DFT results

In experiments on Cs2UCl6 (P-3m1), the volume is 32.61 Å³/atom (diffraction). We ran PBEsol+U on dicesium uranium hexachloride [P-3m1] and found that its volume is 32 Å³ per atom.
When the molybdenum tungsten oxide Mo<sub>3</sub>WO<sub>12</sub> [Cm] (+3% biaxial strain in the (001) plane) is calculated with SOGGA11, the calculated smallest direct gap is 2.267 eV.
We ran r2SCAN+rVV10 on TiS2 [P63mc] (remark: doubtful: the gap is so narrow that the bands may be inverted) and found that its hole mass (harmonic mean over directions) is 0.220 m_e.
We ran r2SCAN on the beryllium zinc telluride BeZn<sub>3</sub>Te<sub>4</sub> [I-42m] and found that its bulk modulus is 52 GPa.
We ran rev-vdW-DF2 on ZnPb<sub>2</sub>O<sub>2</sub>Cl<sub>2</sub> [C2/m] (-1.5% biaxial strain in the (001) plane) and found that its energy relative to the unstrained cell is 3.134 meV/atom and its mean in-plane stress, positive in tension is -1.577 GPa.
In experiments on ZrI2 (phase not stated), the formation enthalpy is -259.41 kJ/mol (298 K). We ran LDA on zirconium(II) iodide [P-3m1] (remark: doubtful: it includes the strain energy of another functional's geometry) and found that its formation energy is -1.4 eV per atom.
When the platinum tungsten selenide PtWSe<sub>4</sub> [R-3m] is calculated with rev-vdW-DF2, the volume is 22 Å³ per atom.
When the hafnium cobalt nickel silicide HfCoNiSi<sub>2</sub> [Cccm] is calculated with MACE-MPA-0 (machine-learned potential), the shear modulus (Hill average) is 86.77 GPa, the Young's modulus (Hill average) is 222.9 GPa, the Poisson's ratio (Hill average) is 0.284, the longitudinal speed of sound in a polycrystal is 5.782 km/s, the transverse speed of sound in a polycrystal is 3.173 km/s and the elastic Debye temperature is 441.5 K.
We ran vdW-DF-cx on GaInNAs [Pmm2] (remark: doubtful: it includes the strain energy of another functional's geometry) and found that its formation energy is -0.1 eV per atom.
When the hafnium titanium copper silicide HfTi<sub>2</sub>Cu<sub>4</sub>Si<sub>4</sub> [Imm2] (+0.5% biaxial strain in the (010) plane) is calculated with CHGNet 0.3.0 (machine-learned potential), the energy relative to the unstrained cell is 0.343 meV/atom and the mean in-plane stress, positive in tension is 0.785 GPa.
We ran r2SCAN on Ni<sub>4</sub>Sr<sub>2</sub>GeP<sub>3</sub> [Amm2] and found that its formation energy is -0.8 eV per atom.
When the rubidium zinc indium chloride RbZnInCl<sub>6</sub> [P312] is calculated with PBEsol, the density is 3.045 g/cm³, the mean distance to the nearest neighbour is 2.547 Å, the lattice constant a is 6.433 Å, the lattice constant c is 7.280 Å and the mean distance from the Rb site to its 6 nearest neighbours is 3.252 Å.